Within r2SCAN+U+rVV10, iron(II) telluride (FeTe) (Cmme) is found to have a V/N of 26.5 Å3/atom. Experiment gives FeTe (P63/mmc) a volume of 17.67 Å³/atom (diffraction).
Within DFT-r2SCAN, RbLi3GeO4 (P-1) is found to have a V/N of 11.7 Å3/atom.
Sc2TcPt (Fm-3m) was studied in DFT-r2SCAN, where its V/N equals 16.9 Å3/atom.
Within DFT-r2SCAN, SrSn2As2 (strontium tin arsenide) (R-3m) is found to have a V/N of 28.0 Å3/atom. When SrSn2As2 (R-3m) is measured, the volume is 27.27 Å³/atom (diffraction).
Pd2BeSi (palladium beryllium silicide) (P21) (nonmagnetic calculation) was studied in DFT-r2SCAN, where its V/N equals 12.7 Å3/atom.
Within DFT-PBE, the K-Mg-Bi compound KMgBi (P4/nmm) is found to have a V/N of 34.5 Å3/atom.
SrYbF4 (strontium ytterbium fluoride) (I41/amd) was studied in DFT-r2SCAN, where its V/N equals 15.2 Å3/atom.
Within r2SCAN+rVV10, Li2IBr (R-3m) is found to have a V/N of 23.4 Å3/atom.
Within DFT-r2SCAN, BeCN2 (Cmme) is found to have a V/N of 11.6 Å3/atom.
Within r2SCAN+rVV10, PdPt2I6 (palladium platinum iodide) (Pnnm) is found to have a V/N of 34.2 Å3/atom.
Within r2SCAN+rVV10, cinnabar-type mercuric telluride is found to have a V/N of 30.8 Å3/atom. As measured, HgTe (F-43m) has a volume of 33.85 Å³/atom (diffraction).
Cs2CoO3 (cesium cobalt oxide) (Cmcm) was studied in r2SCAN+U, where its V/N equals 22.4 Å3/atom.
Within DFT-r2SCAN, Cu2GaAlS4 (P-42c) is found to have a V/N of 18.4 Å3/atom.
LiDyS2 (lithium dysprosium sulfide) (R-3m) was studied in vdW-DF3-opt2, where its V/N equals 20.0 Å3/atom.
Ba2OS (R-3m) was studied in r2SCAN+rVV10, where its V/N equals 26.2 Å3/atom.
Within r2SCAN+rVV10, Cs2Sb (cesium antimonide) (I4/m) is found to have a V/N of 52.9 Å3/atom. When Cs2Sb (Pnma) is measured, the volume is 46.27 Å³/atom (diffraction).
PbBi4Te7 (P-3m1) was studied in r2SCAN+rVV10, where its V/N equals 34.9 Å3/atom.
Pb3O2S (I4/mmm) was studied in DFT-r2SCAN, where its V/N equals 31.2 Å3/atom.
Within DFT-r2SCAN, the Co-Ni-Pt compound Co6NiPt (Fm-3m) is found to have a V/N of 11.5 Å3/atom.
BaMg2Ag (Cmcm) was studied in DFT-PBE, where its V/N equals 29.6 Å3/atom.
Within DFT-HSE06, LiSrP (lithium strontium phosphide) (P63/mmc) is found to have a V/N of 22.1 Å3/atom.
Cs2NiFeO4 (cesium nickel iron oxide) (I-4) was studied in r2SCAN+U, where its V/N equals 18.2 Å3/atom.
dimanganese arsenide (Mn2As) (P4/nmm) was studied in r2SCAN+rVV10, where its V/N equals 15.1 Å3/atom. When Mn2As (P4/nmm) is measured, the volume is 14.86 Å³/atom (diffraction).
ordered AgFeSe0.5S1.5 (P21) was studied in DFT-r2SCAN, where its V/N equals 21.6 Å3/atom.